Computed values

KPt2Si2 in P4/nmm | DFT-r2SCAN | V/N: 18.4 Å³/atom
SrBi2O4 in R-3m | r2SCAN+rVV10 | low-frequency dielectric constant: 10.4
Rb2TiF6 in P-3m1 | DFT-r2SCAN | optical dielectric constant: 2.27 | frequency of the lowest-lying optic mode at the zone centre: 73 cm^-1 | highest Γ-point phonon frequency including LO–TO splitting: 664 cm^-1
stannite Cu2CdSiTe4 in I-42m | HSE06 with spin-orbit coupling | difference between the direct and fundamental band gaps (HSE06+SOC): 0.03 eV | decrease in the HSE06 bandgap on including SOC: 0.22 eV
ZrSe2S in P21/m | r2SCAN+rVV10 | maximum eigenvalue of the hole effective-mass tensor: 10.14 m₀ | vertical energy spacing from the valence band edge to the next band below: 0.14 eV | minimum energy separation to the next conduction band for states near the CBM: 0.14 eV | minimum splitting between the top two valence bands near the VBM: 0.01 eV | average in-plane electron effective mass: 0.23 m₀
ZrHg3 in Pm-3m | DFT-r2SCAN | ρ_calc: 13.43 g/cm^3 | energy above the convex hull of competing phases: 7 meV atom⁻¹ | atomisation energy per atom: 1.89 eV/atom | electronic density of states at the Fermi level N(E_F): 0.81 per eV per atom
LaY2Al2 in Cmmm | DFT-r2SCAN | formation energy per atom: -0.31 eV/atom
C14 CaMg2 | phonons alone in PBEsol, at 300 K | electron mean free path at 300 K: 14.4 nm
Tl2TeO3 in Pmn21 | DD-r2SCANH with spin-orbit coupling | offset of the lowest direct gap above the band gap computed with DD-r²SCANH: 0.03 eV
TiTcRuSb in F-43m | r2SCAN+rVV10 | V/N: 15.3 Å³/atom
LiZnP in P4/nmm | DFT-r2SCAN | formation energy per atom: -0.60 eV/atom
CoSeBr2 in Immm | r2SCAN+rVV10 | V/N: 22.7 Å³/atom
Ta8Al in I4/mmm | DFT-PBE | V/N: 18.1 Å³/atom
PbTa2Te4 in R-3m | r2SCAN+rVV10, from the optical spectrum | plasma frequency ω_p of the free electrons: 3.26 eV
YCBr in C2/m, wavelength: 633, thickness: 10 | DFT-PBEsol | red–green coordinate a*: 15 | b*: 7 | C* (CIE L*C*h): 16 | flat-surface absorptance averaged over the solar spectrum: 55 % | T_vis (daylight, 10 nm thick film): 90 % | width of the energy window where the principal components of Re ε differ in sign: 1.93 eV
TiRh9 in P4/m | DFT-r2SCAN | ρ_calc: 11.70 g/cm^3 | energy above the convex hull of competing phases: 27 meV atom⁻¹ | atomisation energy per atom: 5.62 eV/atom | electronic density of states at the Fermi level N(E_F): 1.06 per eV per atom
NaAlBr4 in P212121 | DFT-HSE06 | calculated direct gap E_g^dir: 5.40 eV
ReSi7 in P-43m | DFT-r2SCAN | V/N: 20.4 Å³/atom
Pt3Tl4 in R-3m | DFT-r2SCAN | formation energy per atom: -0.12 eV/atom
CdSb8As in R-3m | r2SCAN+rVV10 | V/N: 27.5 Å³/atom
FePtP6 in C2/m | DFT-r2SCAN | formation energy per atom: -0.51 eV/atom
KTaN2 in P4/nmm | DFT-r2SCAN | V/N: 16.9 Å³/atom
AgSnSb3Te3 in R3m | r2SCAN+rVV10, from the optical spectrum | plasma frequency ω_p of the free electrons: 1.64 eV
Cs2BiSb in P212121 | r2SCAN+rVV10 | formation energy per atom: -0.58 eV/atom
Cs2BaCdSb2 in Pmc21, temperature: 300 | Boltzmann equation in PET-MAD, on a structure that the potential relaxed and DFT didn't | relative coherence contribution to the lattice thermal conductivity at 300 K (BTE, machine-learned potential): 43 % | fractional four-phonon scattering rate Γ_4/Γ_tot of heat-carrying phonons at 300 K from the Boltzmann transport equation (BTE) using an ML interatomic potential: 16 % | phonon mean-free-path at a normalised accumulated thermal conductivity of 0.5 at 300 K (Peierls–Boltzmann equation, ML interatomic potential): 3.3 nm
SrSc2Te4 in P2/m | DFT-HSE06 | calculated band-gap energy: 0.93 eV
Na2CdSnS4 in I-42m | r2SCAN+rVV10, at 300 K with vibrations | r2SCAN volume at 300 K including vibrational effects: 22.58 Å³/atom
Ba4Sb2O in Cmcm | DFT-r2SCAN | V/N: 36.5 Å³/atom; vs experiment: Ba4Sb2O (I4/mmm): volume 33.55 Å³/atom (diffraction)
Cs2CaF4 in I4/mmm | DFT-r2SCAN | electronic dielectric permittivity ε_el (r2SCAN meta-GGA): 2.24
MgCd2P2 in P-3m1, carriers: electrons | PBEsol, with the gap widened to HSE06's | ε_∞ (scissor-corrected to the HSE06 gap): 13.3 | static permittivity ε_s (HSE06-corrected band gap): 38.0
Zr6CuBi2 in P-62m | DFT-PBEsol | logarithmic average phonon frequency ω_log: 14.7 meV | clean-limit London penetration depth: 84 nm | ξ_clean: 1890 nm | electron–phonon coupling constant times mean square phonon energy: 109 meV²
Ag3Ta3O6(BO3)2 in P-62m | DFT-r2SCAN | V/N: 12.6 Å³/atom